Compound	Space group	Case	Functional	Remark	Result	experimental value
WTe2	R3m, #160	-	r2SCAN+rVV10	-	calculated minimum direct band gap 1.168 eV	-
ordered Zn0.75Hg0.25Te	P-43m, #215	-	DFT (PBEsol)	-	VRH shear modulus G 20.63 GPa; modulus of elasticity (Hill average) 54.27 GPa; highest Gamma-point phonon wavenumber of the calculated cell 182.0 cm⁻¹; mixing energy relative to ZnTe and HgTe in the F-43m structure 10.36 meV per atom; Poisson's ratio from the Hill-averaged bulk and shear moduli 0.316; v_L (polycrystal) 3.463 km/s	-
TiCuAl2	P-6m2, #187	-	EAM (force field)	without LO-TO splitting	highest-frequency Γ mode without LO–TO splitting 288 cm⁻¹	-
AlRu	P63/mmc, #194	-	MACE-MPA-0 (machine-learned potential)	-	VRH shear modulus G 70.90 GPa; modulus of elasticity (Hill average) 187.3 GPa; elastic stiffness coefficient c11 250.3 GPa; elastic stiffness coefficient c12 102.2 GPa; elastic stiffness coefficient c13 152.2 GPa; elastic stiffness coefficient c33 276.4 GPa	AlRu (Pm-3m): shear modulus = 106 GPa (polycrystal, experimental column of Table 8), Young's modulus = 271 GPa (polycrystal, experimental column of Table 8)
CuInTe2	I-42d, #122	-	DFT (PBEsol)	-	bulk modulus B_0 51 GPa	bulk modulus = 36 GPa (chalcopyrite)
zinc-blende AlP	-	external pressure of 1.5 GPa	DFT (PBEsol)	-	unit cell dimension a 5.446 Å; D_calc 2.383 g cm⁻³; nearest-neighbor distance averaged over all atoms 2.358 Å; shortest center-to-vertex distance in the Al coordination polyhedron 2.358 Å; largest Al–ligand distance in the first coordination shell 2.358 Å; volumetric strain -1.653 %	AlP (F-43m) at ambient pressure: a = 5.46 Å (300 K); AlP (cubic, F-43m) at ambient pressure: density = 2.4 g/cm³ (300 K)
ordered Ge0.5Si0.5O2	I-4, #82	-	PET-OMAD-S (machine-learned potential)	-	elastic stiffness coefficient c44 32.38 GPa; Poisson's ratio from the Hill-averaged bulk and shear moduli 0.113; v_L (polycrystal) 4.615 km/s; v_t (polycrystal) 3.047 km/s; Debye characteristic temperature from elastic data 398.5 K	-
Ba	Im-3m	-2.4% uniaxial strain along [111]	r2SCAN meta-GGA	-	ab-plane electron-phonon resistivity at 300 K 24.04 micro-ohm cm; e-ph resistivity at 300 K (I ∥ c) 26.26 micro-ohm cm; e-ph coupling constant 0.224; mean free path of electrons at 300 K 13.44 nm	unstrained Ba (Im-3m): resistivity = 36 μΩ cm (293 K, electrical conductivity), resistivity = 34.3 μΩ cm (300 K, 99.5% purity)
white tin (Sn)	-	-	PBE+SOC	-	D(E) averaged from about 0.2 eV below to about 0.2 eV above E_F 0.461 states/eV per atom; mean Fermi velocity ⟨v_F⟩ 12.66 10⁵ m/s	-
B1 NaH	-	external pressure of 3 GPa	DFT (PBEsol)	-	bulk modulus B_0 35 GPa	NaH (NaCl, Fm-3m) at ambient pressure: bulk modulus = 19 GPa
zinc-blende Sn0.5Ge0.5	-	under biaxial strain of +1.5% in the (001) plane	WC	-	D(E) averaged from about 0.2 eV below to about 0.2 eV above E_F 0.058 states/eV per atom; ΔE vs. the undeformed cell 3.211 meV per atom; average in-plane stress (σ_xx + σ_yy)/2 (tensile > 0) 1.164 GPa	-
NbWMo2	Fm-3m, #225	-	DFT-LDA	-	D(E) averaged from about 0.2 eV below to about 0.2 eV above E_F 0.493 states/eV per atom; mean Fermi velocity ⟨v_F⟩ 6.918 10⁵ m/s	-
InB3N4	P-43m, #215	+1.5% (001) biaxial strain, out-of-plane dimension fixed	HSE06@PBE	-	calculated minimum direct band gap 4.493 eV	-
ordered In0.5Al0.5P0.5As0.5	P3m1, #156	under biaxial strain of +0.75% in the (0001) plane	DFT (PBEsol)	-	bulk modulus B_0 66 GPa	-
TaRuN	P4/nmm, #129	-	DFT-LDA	-	D(E) averaged from about 0.2 eV below to about 0.2 eV above E_F 0.705 states/eV per atom	-
NiAs-type IrSn	-	under biaxial strain of -0.8% in the (0001) plane	DFT (PBEsol)	-	mean atomic volume 19 Å³/atom	unstrained IrSn (P63/mmc): volume = 19.05 Å³/atom (diffraction)